DFT results

| Formula | Space group | Case | Method | Volume [Å³/atom] | lab value |
|---|---|---|---|---|---|
| Ba4CuAu | P2/m | - | PBEsol | 38 | - |
| chalcopyrite silver aluminum sulfide | - | - | LDA | 20 | volume 20.80 Å³/atom (diffraction) |
| orthorhombic nickel germanide | - | uniaxial [010] strain of +3% | HSE06 | 13 | unstrained NiGe (Pnma): volume 13.40 Å³/atom (diffraction) |
| AgIn2NiBiSb | C2 | at 8 GPa | HSE06 | 20 | - |
| Pt₂S₃Se₃Zr | Cm | - | rVV10 | 22 | - |
| ZnSO4 | I-4 | - | LDA | 14 | ZnSO4 (Pnma): volume 11.55 Å³/atom (diffraction) |
| Ba₃O₆Sc₂ | I4/mmm | - | PBEsol | 16 | - |
| Pb4Cd2Se5Te | P-3m1 | +1.5% biaxial strain in the (0001) plane | r²SCAN+SOC | 28 | - |